First-principles data

crystal; space group; case; experiment; theory; calculated band gap [eV]
MgO; Fm-3m; at 3 GPa; MgO (rock-salt, Fm-3m) at ambient pressure: band gap 7.8 eV (approximate); GW (G₀W₀@PBE); 7.38
rock-salt SnAs; Fm-3m; at 3 GPa; -; r2SCAN; 0.00
antifluorite K2O; Fm-3m; -; -; r2SCAN; 2.24
rhombohedral rubidium yttrium sulfide (RbYS₂); R3̄m; -2% biaxial strain in the (0001) plane; RbYS2 (R-3m): band gap 4.04 eV (doped, band edge in photoluminescence excitation); HSE06@PBE; 3.15
rhombohedral gallium aluminum nitride (GaAlN₂); R3̄m; -; -; GW (G₀W₀@PBE); 3.67
cubic potassium sodium oxide (KNa₃O₂); Pn3̄m; -; -; HSE06; 2.97
cubic Hg₄Te₃Se; P4̄3m; -; -; PBE0; 0.00
trigonal calcium magnesium nitride (CaMg₂N₂); P3̄m1; -; band gap 3.2 eV (trigonal P-3m1, powder, 300 K, diffuse reflectance); PBE; 2.15
AuAg2In; P-3m1; -; -; PBEsol; 0.00
zinc-blende CdSe; -; +1.6% biaxial strain in the (001) plane; unstrained CdSe (sphalerite, F-43m): band gap 1.7 eV (300 K, direct); rSCAN; 0.93
tetragonal sodium mercury sulfide (Na₂HgS₂); I4/mmm; -; -; HSE06@PBE; 2.53
wurtzite BeS; P6₃mc; -; BeS (F-43m): band gap 5.5 eV; GW (G₀W₀@PBE); 5.03
tetragonal hafnium titanium carbide (HfTi₂C₃); I4/mmm; -; -; PBEsol; 0.00
NaAs3; R-3m; -; -; LDA; 0.00
Hf2MoC2N; I4mm; -; -; LDA; 0.00
rock-salt BaSe; Fm3̄m; -1.5% uniaxial strain along [110]; unstrained BaSe (NaCl type, Fm-3m): band gap 3.42 eV (single crystal, 2 K, indirect, X conduction band to Γ valence band); vdW-DF-C09; 2.17